C5 Ge3 Ti2 (space group P3m1, #156); r²SCAN (remark: doubtful); c-axis lattice thermal conductivity at 300 K: 44.27 W m⁻¹ K⁻¹
Mn1 Mo1 S4 (space group P2/m, #10); rVV10 (remark: doubtful); net spin moment: 0.25 Bohr magnetons per atom
F4 Fe1 (space group Cmmm, #65), +1.5% [100] uniaxial strain; DFT-LDA (remark: not the ground state); largest local magnetic moment (spin contribution): 3.085 μB
Co1 Pt1 (space group P4/nmm, #129); DFT-LDA; E_f: -0.02 eV atom⁻¹; vs expt.: Co1 Pt1 (P4/mmm): formation enthalpy -25 kJ/mol (thermochemical compilation)